| Crystal | Symmetry | Case | lab value | Theory | Remark | Result |
|---|---|---|---|---|---|---|
| PdCo3 | - | thin film exposing the (0001) face, thickness ≈ 8 Å, Ni substituted for the outermost Pd | - | LDA | - | density of states within about 0.2 eV of the Fermi level 0.831 states/eV per atom; spin polarisation near the Fermi level -62.49 %; largest spin moment on one atom 1.720 μB |
| MgZnRhO4 | Imma | Al substituting for Zn, 1 in 4 | - | HSE06 | - | density of states within about 0.4 eV of the Fermi level 0.055 states/eV per atom; spin polarisation near the Fermi level -99.53 %; net spin moment of the cell 3 μB; largest spin moment on one atom 0.583 μB |
| W11V5 | P4/mmm | neutral vacancy on the W sublattice (v_{W}) (site 1 of 4), 32-atom supercell, W-rich conditions | - | PET-MAD-S 1.6 (machine-learned potential) | - | formation energy 4.3 eV |
| V2Ti4C3N3 | P3m1 | neutral C-on-N antisite (C_{N}) (site 3 of 3), simulation box of 48 atoms | - | PBEsol | - | density of states within about 0.4 eV of the Fermi level 0.418 states/eV per atom |
| TbSeO3Cl(010) slab | Pnma | thickness t = 3.5 Å | - | HISS | - | calculated band gap 6.8 eV |
| HfGeO4(010) slab | Cmmm | thickness t = 13.3 Å | - | r2SCAN | - | surface energy 1.3 J/m² |
| Cu5Zr | P6/mmm | neutral vacancy on the Cu sublattice (V_{Cu}) (12-fold site), 36-atom supercell, Cu-rich conditions | - | r2SCAN | - | formation energy 1.1 eV |
| Sn2Ni | Fm-3m | neutral Sn-on-Ni antisite (Sn_{Ni}), 24-atom supercell, Sn-rich conditions | - | rev-vdW-DF2 | doubtful: it includes the strain energy of another functional's geometry | formation energy 2.3 eV |
| AlHfC2(110) slab | P4/mmm | thickness t = 13.5 Å | - | HISS | doubtful: it includes the strain energy of another functional's geometry | surface energy 1.4 J/m² |
| GeSiO4 | Pc | - | - | r2SCAN | doubtful | hole mass (harmonic mean over directions) 3.614 m_e |
| Bi2S3(0001) slab | R-3c | thickness t = 6.2 Å | - | r2SCAN+D4 | - | ionization potential 5.1 eV |
| Zn4HgSTe4 | F222 | - | - | PBEsol | - | median energy of the optical transitions 3.933 eV |
| Ga3Au4Sb3 | P3m1 | Zn on the Au site (Zn_{Au}) (site 3 of 4), 1 out of 12 | - | HSE06 | - | substitution energy 0.6 eV |
| TiHfGe | P4/nmm | neutral Ti-on-Hf antisite (Ti_{Hf}), 24-site supercell, all Δμ = 0 relative to the elemental phases | - | LAK | doubtful: it includes the strain energy of another functional's geometry | formation energy 0.3 eV |
| MoVSi | - | thin film exposing the (10-10) face, roughly 12 angstroms thick, using the ordered phase's crystallographic axes, outermost vanadium atoms replaced by zirconium | - | PBEsol | - | mean distance to the nearest neighbour 2.463 Å; height between the outermost atoms 9.938 Å; distance from a replaced site to the nearest atom of the rest of the film 2.594 Å |
| Ti5SiCN3 | Imm2 | - | - | PBEsol | doubtful: the cell and its end members may not have kept one structure | energy of mixing from Ti5C2N3 and Ti5Si2N3 in the Immm structure 184.4 meV/atom |
| Ti4C2SbP | P-6m2 | - | - | r2SCAN | - | density of states within about 0.4 eV of the Fermi level 0.482 states/eV per atom |
| Sr2Cu4Ga3Sn | P-4m2 | Pd substituting for Cu (site 3 of 3), 25% Pd | - | rev-vdW-DF2 | - | density of states within about 0.4 eV of the Fermi level 0.481 states/eV per atom |
| Co3Cu5 | R-3m | - | - | MACE-MPA-0 (machine-learned potential) | - | bulk modulus 155 GPa |
| RbScGeCl6 | P312 | - | - | PET-OMat-S+D3(BJ) (machine-learned potential) | - | volume 31 Å³ per atom |
| In4GaAsSb4 | I-4m2 | - | - | BEEF-vdW | doubtful: it includes the strain energy of another functional's geometry | formation energy -0.1 eV per atom |
| NiAlMo8W2 | P-1 | - | - | EAM (force field) | - | shear modulus (Hill average) 102.3 GPa; Young's modulus (Hill average) 265.7 GPa; highest zone-centre vibration of the computed cell 317.7 cm⁻¹; energy of mixing from WMo4Al and WMo4Ni in the C2/m structure 0.979 meV/atom; Poisson's ratio (Hill average) 0.299; longitudinal speed of sound in a polycrystal 5.735 km/s |
| In3AuZr4 | P4/mmm | neutral Au-on-In antisite (Au_{In}) (site 1 of 2), 32-site supercell, all Δμ = 0 relative to the elemental phases | - | PET-OMAD-S (machine-learned potential) | - | formation energy -0.3 eV |
| TaHf2S4Se2 | P-3m1 | As on the S site (As_{S}) (site 2 of 2), 1 out of 16 | - | HSE06+D3(BJ) | - | density of states within about 0.4 eV of the Fermi level 0.203 states/eV per atom |
| CrNa2F4(010) slab | P21/c | thickness t = 14.0 Å | - | SCAN+rVV10 | - | largest spin moment on one atom 3.723 μB |
| Al4AgNi3(11-20) slab | R3m | thickness t = 4.1 Å | - | r2SCAN | doubtful: the cells may differ in a second way, such as a distortion that only some of them made, so their differences needn't come from the stated change | surface energy 1.3 J/m² |
| Mn2Fe3Al4 | P-3m1 | (10-10) surface, 7.1 Å film | - | r2SCAN | - | work function 4.1 eV |
| SnPdU | P63/mmc | - | SnPdU (antiferromagnetic phase, P63mc): ordered moment = 2 μB (for U) | PBEsol+SOC | - | density of states within about 0.2 eV of the Fermi level 1.569 states/eV per atom; largest spin moment on one atom 2.168 μB; largest orbital moment on one atom, in size 1.230 μB |
| Sn2Co4ScGe4(001) slab | I-42m | thickness t = 12.4 Å | - | r2SCAN+rVV10 | - | density of states within about 0.2 eV of the Fermi level 0.557 states/eV per atom |
| Cr7Mo | R-3m | - | - | PBEsol | - | density of states within about 0.4 eV of the Fermi level 0.824 states/eV per atom |
| Cd2Rb2SSe2(110) slab | C2/m | thickness t = 12.2 Å | - | LDA | - | calculated band gap 1.5 eV |
| SnNi3Sc2Ge | Pm | - | - | PBEsol | - | density of states within about 0.4 eV of the Fermi level 0.642 states/eV per atom; energy of mixing from Sc2Ni3Sn2 and Sc2Ni3Ge2 in the R3m structure 11.15 meV/atom |